DFT results

Q: What does vdW-DF-cx give for CoCu (space group Cmmm) (at 10 GPa)?
A: The density of states N(E) averaged over approximately E<sub>F</sub> ± 0.2 eV is 1.014 states/eV per atom, the ⟨v<sub>F</sub>⟩ is 3.137 10⁵ m/s, the spin polarization around the Fermi energy is -65.80 % and the maximum spin magnetic moment on a single atom is 1.535 Bohr magnetons.

Q: What does LDA give for AlB<sub>3</sub>N<sub>2</sub>P<sub>2</sub> (space group P3m1, no. 156) (pressurized to 1.5 GPa)?
A: The density of states N(E) averaged over approximately E<sub>F</sub> ± 0.2 eV is 0.155 states/eV per atom.

Q: What does GGA-PBE give for CuIn<sub>2</sub>Ni<sub>3</sub> (space group P-6m2, no. 187) (+1% isotropic strain within the (0001) plane)?
A: The density of states N(E) averaged over approximately E<sub>F</sub> ± 0.2 eV is 0.476 states/eV per atom.

Task: estimate the GGA-PBEsol result for B2 AuZn (space group Pm-3m).
Answer: density of states N(E) averaged over approximately E<sub>F</sub> ± 0.2 eV 0.231 states/eV per atom, ⟨v<sub>F</sub>⟩ 14.85 10⁵ m/s, G<sub>Hill</sub> 23.51 GPa, Young's modulus E in the Hill approximation 66.94 GPa, elastic tensor component C<sub>11</sub> 151.5 GPa and elastic tensor component C<sub>12</sub> 142.8 GPa
When AuZn (Pm-3m) is measured, the C11 is 147.4 GPa (single crystal, experiment) and the C12 is 126.3 GPa (single crystal, ultrasonic pulse echo).